PdKCsCl4 [No. 47], under biaxial strain of +3% in the (001) plane by PET-MAD-S 1.6 (machine-learned potential) -> V/N 34.5 Å³ per atom
Al4NP3 [No. 38], under biaxial strain of +0.75% in the (001) plane by DFT-PBEsol -> strain energy E_s 0.672 meV/atom, average in-plane stress (tensile positive) 0.869 GPa
Al3Rh2 [No. 139] by TPSS -> density of electronic states g(E) within roughly 0.4 eV on either side of the Fermi level 0.472 states/eV per atom
ZnHg3Te4 [No. 38], at p = 2 GPa by DFT-r2SCAN (remark: without LO-TO splitting) -> highest phonon wavenumber at q = 0 (without LO–TO splitting) 173 cm-1
PdTiSi2 [No. 31] by DFT-HSE06 -> calculated E_gap 0.00 eV
GaCuNiRu [No. 216] by PET-OMat-S (machine-learned potential) -> lowest q = 0 optical phonon frequency ν_opt (minus sign if imaginary) 171.5 cm-1
Sc6O [No. 162], at p = 0.5 GPa by optB88-vdW -> density of electronic states g(E) within roughly 0.2 eV on either side of the Fermi level 1.490 states/eV per atom
NiCuP [No. 129] by vdW-DF3-opt1 -> V/N 12.0 Å³ per atom
BaSrZnP2 [Cmc21] by DFT-PBEsol -> calculated minimum vertical band gap 0.749 eV
tetragonal lead(II) oxide, under biaxial strain of +3% in the (110) plane by rVV10 -> V/N 21.9 Å³ per atom; vs measured: unstrained PbO (P4/nmm): volume = 19.83 Å³/atom (295 K, diffraction)
ZrScY [No. 107] by optB88-vdW -> density of electronic states g(E) within roughly 0.2 eV on either side of the Fermi level 1.519 states/eV per atom, ⟨v_F⟩ 2.371 10⁵ m/s
VTa2N3 [R32] by DFT-HSE06 -> calculated E_gap 0.00 eV